Computed values

## tetragonal AlCuNi6 (space group P4/mmm)
r²SCAN results
theoretical band gap: 0.00 eV

## rhombohedral N2SiZn (space group R3m)
HSE06@PBE results
theoretical band gap: 2.06 eV

## orthorhombic AlIn2N4Y (space group Pmm2)
HSE06 results
theoretical band gap: 1.28 eV

## monoclinic Br6CsGe2Na (space group Pm)
PBE0@PBE results
theoretical band gap: 4.60 eV

## NiO2 (space group R-3m)
LDA results
theoretical band gap: 0.79 eV

## α-GaN, +2% strain applied along the [1-100] axis
PBE0@PBE results
theoretical band gap: 3.73 eV
experiment: unstrained GaN (2H, P63mc): band gap = 3.4 eV

## tetragonal Cd2SSe3Sn2 (space group I4/mmm), at p = 1 GPa
HSEsol results
theoretical band gap: 0.00 eV

## orthorhombic MoN4Nb3 (space group Pmm2), +3% strain applied along the [010] axis
PBEsol results
theoretical band gap: 0.00 eV

## tetragonal AlBiO6Pb2 (space group P4/mmm)
PBEsol results
theoretical band gap: 0.00 eV

## rhombohedral GaP (space group R-3m), +0.75% (0001) biaxial strain
HSE06@PBE results
theoretical band gap: 1.51 eV
experiment: unstrained GaP (phase not stated): band gap = 2.3 eV (indirect, approximate)

## Zr3Sn3N8 (space group R-3m), on the lattice of Zr3Ge3N8
HSE06@PBE results
theoretical band gap: 3.13 eV

## hexagonal S2W (space group P6_3/mmc), at the lattice parameters of WSe2
LDA results
theoretical band gap: 0.65 eV
experiment: unstrained S2W (P63/mmc): band gap = 1.4 eV (indirect, bulk)

## 2H-SSeW
GW (G0W0@LDA) results
theoretical band gap: 1.41 eV
experiment: SSeW (P3m1): optical gap = 1.9 eV (film, 1 layer, 0 K, photoluminescence)

## diaspore-type GaHO2
rSCAN results
theoretical band gap: 4.31 eV
experiment: GaHO2 (α, Pnma): optical gap = 5.27 eV (direct allowed transition, sol-gel dip-coated film on quartz, UV-VIS absorption)

## Ge2Al2Te5 (space group P-3m1)
rVV10 results
theoretical band gap: 0.00 eV

## orthorhombic O5SnW (space group Pmn2_1)
PBE results
theoretical band gap: 0.91 eV

## trigonal Cd2F6Hg (space group P-3m1)
PBE0@PBE results
theoretical band gap: 4.73 eV

## rhombohedral HfO6SnZn2 (space group R3), -0.8% (10-10) biaxial strain
HSE06@PBE results
theoretical band gap: 4.33 eV

## rock-salt NSc (space group Fm-3m), -3% equibiaxial strain in (001), other strain components zero
PBEsol results
theoretical band gap: 0.00 eV
experiment: unstrained NSc (rock salt, Fm-3m): band gap = 1.2 eV (ARPES)

## CuSe (space group P4/nmm), +0.8% uniaxial strain along [110]
LDA results
theoretical band gap: 0.00 eV

## tetragonal Cu2HfSe4Zn (space group I-42m)
SCAN results
theoretical band gap: 1.15 eV

## orthorhombic Al2AsGaSb2 (space group Imm2)
PBEsol0 results
theoretical band gap: 1.89 eV

## tetragonal ordered KCl0.2Br0.8 (space group I4/mmm)
HSE06 results
theoretical band gap: 5.55 eV

## trigonal Al2Ga3InN3P3 (space group P31m)
HSEsol results
theoretical band gap: 0.00 eV